Simulation summary

* cubic boron arsenide (F-43m), at 6 GPa: GW (G0W0 from PBEsol) calculated energy band gap 1.73 eV; vs measured: BAs (cubic (zinc blende), F-43m) at ambient pressure: band gap 1.82 eV (single crystal, 300 K, UV-visible absorption)
* InAlP2 (P-4m2): AM05 calculated energy band gap 1.42 eV; vs measured: Al0.5In0.5P (alloy, F-43m): smallest direct gap 2.69 eV (film, 5 K)
* AlB2-type titanium diboride (P6/mmm): PBEsol+SOC calculated energy band gap 0.00 eV; vs measured: band gap 0 eV (a metal, no gap)
* AlBN₂ (Cm): LDA calculated energy band gap 2.86 eV
* scandium indium nitride ScInN₂ (P-4m2): HSE calculated energy band gap 2.38 eV
* hafnium titanium tantalum nitride Hf₂TiTaN₄ (I-4m2): RPBE calculated energy band gap 0.00 eV
* zirconium platinum germanide ZrPtGe (F-43m), at 12 GPa: GW (G0W0 from PBEsol) calculated energy band gap 1.65 eV
* zinc-blende boron nitride: PBE+D3(BJ) calculated energy band gap 4.56 eV; vs measured: band gap 6.4 eV (cubic)
* rubidium dichloroiodide (R-3m): r²SCAN calculated energy band gap 2.42 eV
* niobium phosphide (P-6m2): MS2 calculated energy band gap 0.00 eV; vs measured: NbP (non-centrosymmetric tetragonal, I41md): band gap 0 eV (metallic, no gap)
* zinc-blende silicon carbide, uniaxial strain ∥ [001]: -1%: GW (G0W0 from PBE) calculated energy band gap 2.09 eV; vs measured: unstrained SiC (β (cubic, 3C), F-43m): band gap 2.3 eV
* zinc-blende ZnSe (F-43m), at 2 GPa: B3PW91 calculated energy band gap 2.69 eV; vs measured: ZnSe (sphalerite, F-43m) at ambient pressure: band gap 2.58 eV (at Γ)